Computed values

With r2SCAN meta-GGA, we obtain for tetragonal La2RhPt3Pb4 (space group P-4m2) a density of 12.31 g/cm³, an average nearest-neighbor distance of 2.867 Å, an a-axis lattice constant of 4.664 Å, a lattice parameter c of 11.13 Å and a d_avg (Pb site to first-shell neighbours) of 2.739 Å.

Calculations on tetragonal CrCuPd6 (space group P4/mmm) with DFT (PBEsol) (remark: not the ground state) yield an average DOS within approximately ±0.2 eV of the Fermi level of 1.407 states/eV per atom, a DOS spin polarization near EF of 35.39 %, a GH of 66.68 GPa, a Young's modulus (Voigt–Reuss–Hill average) of 179.3 GPa, a second-order elastic constant C11 of 300.3 GPa and a second-order elastic constant C12 of 115.4 GPa.

Calculations on tetragonal ordered Mg0.4Hg0.4Zn0.2Te (space group I-4m2) (+1% (001) biaxial strain) with r2SCAN meta-GGA yield a harmonic mean of the directional hole effective masses of 0.248 m0, a strain energy per atom of 0.825 meV/atom and a mean biaxial stress (tension positive) of 0.417 GPa.

Calculations on triclinic AuAgF5 (space group P-1) with DFT (PBEsol) yield a ΔHf of -1.1 eV per atom.

With LAK, we obtain for rhombohedral Ti2V2C3 (space group R3m) an average DOS within approximately ±0.2 eV of the Fermi level of 0.384 states/eV per atom.

Calculations on SO3 (space group P-421c) with SOGGA11 yield a median optical transition energy of 10.57 eV.

With r2SCAN meta-GGA, we obtain for trigonal Ti3Re8Al (space group P3m1) (-3% (0001) biaxial strain) (remark: doubtful: the average over energy may be far from the value at the Fermi level itself, and can even change the other way) an average DOS within approximately ±0.4 eV of the Fermi level of 0.727 states/eV per atom.

With HISS, we obtain for monoclinic Au3Cu7 (space group C2/m) an average DOS within approximately ±0.2 eV of the Fermi level of 0.208 states/eV per atom.

Calculations on tetragonal MnFe2PdPt2 (space group P4mm) with MACE-MPA-0 (machine-learned potential) (remark: not the ground state; without LO-TO splitting) yield a maximum zone-center phonon frequency (no LO-TO splitting) of 232 cm-1.

With DFT (PBEsol), we obtain for tetragonal Zn8Ge (space group I4/mmm) (remark: without LO-TO splitting) a maximum zone-center phonon frequency (no LO-TO splitting) of 165 cm-1.

With r2SCAN meta-GGA, we obtain for triclinic ordered Hf0.25Zr0.75O2 (space group P1) (+0.75% (001) biaxial strain) a maximum distance from O to its first-shell neighbors of 2.284 Å and an out-of-plane strain normal to (001) of -0.505 %.

Calculations on Hf2V2SiGe (space group I4mm) with DFT-LDA yield an average DOS within approximately ±0.2 eV of the Fermi level of 0.523 states/eV per atom.

Calculations on rhombohedral ordered Mg0.375Hg0.625S (space group R3m) (external pressure of 1 GPa) with DFT (PBEsol) yield a volume of 24 Å³/atom.

With DFT (PBEsol), we obtain for monoclinic yttria (space group C2/m) (+1.5% (010) biaxial strain) a CBM effective mass of 1.03 m0.

Calculations on Hg6S5Te (space group C2) with DFT (PBEsol) yield a ΔHf of -0.2 eV per atom.

With r2SCAN meta-GGA, we obtain for tetragonal K2TcFCl5 (space group I4mm) a volume of 25 Å³/atom.

With r2SCAN meta-GGA, we obtain for Sr2CrSbO6 (space group C2/m) (spins up-up-down) a highest spin moment of any atom of 2.802 μ_B and a relative energy (ferromagnetic start = 0) of 1.377 meV per Cr atom. Measurements on Sr2CrSbO6 (P-1) find an ordered moment of 2.368 μB (for Cr, 2 K, neutron powder diffraction).

With r2SCAN meta-GGA, we obtain for orthorhombic Fe5BiSe4 (space group Immm) (remark: not the ground state) an average DOS within approximately ±0.2 eV of the Fermi level of 0.635 states/eV per atom, a DOS spin polarization near EF of -55.81 % and a highest spin moment of any atom of 3.472 μ_B.

Calculations on orthorhombic ordered In0.5Ga0.5Bi (space group Pmm2) with DFT (PBEsol) yield a ΔHf of 0.1 eV per atom.

With r2SCAN meta-GGA, we obtain for hexagonal ordered Si0.5Sn0.5 (space group P63mc) a second-order elastic constant C33 of 145.2 GPa, a second-order elastic constant C44 of 34.05 GPa, a VRH Poisson's ratio of 0.227, a calculated Vickers hardness (empirical relation) of 6.404 GPa, a longitudinal wave speed cL in a polycrystal of 5.175 km s⁻¹ and a transverse sound velocity vt of the polycrystalline aggregate of 3.074 km s⁻¹.

With r2SCAN meta-GGA, we obtain for cubic MgAg4Sn (space group F-43m) a volume of 20 Å³/atom.

Calculations on orthorhombic WCrPd6 (space group Pmm2) with HSE06 hybrid DFT yield an average DOS within approximately ±0.4 eV of the Fermi level of 0.466 states/eV per atom, a DOS spin polarization near EF of 2.40 % and a highest spin moment of any atom of 3.717 μ_B.

Calculations on Rb4ZnCdPbSn (space group Cm) with HSE06 hybrid DFT yield a computed energy band gap of 0.6 eV.

With HSE06 hybrid DFT, we obtain for rhombohedral La4Ti3O12 (space group R-3) a computed energy band gap of 4.5 eV. Measurements on La4Ti3O12 (R-3) find an optical gap of 3.9 eV (at an unstated temperature, from a diffuse-reflectance Tauc plot, on a powder).